MnC4H2N8·6H2O (P-1): calculated and measured properties

### Volume
| source | value | notes |
|---|---|---|
| r2SCAN+rVV10 | 9.34 Å³/atom | calculated |
| measured | 9.39 Å³/atom | 293 K, diffraction |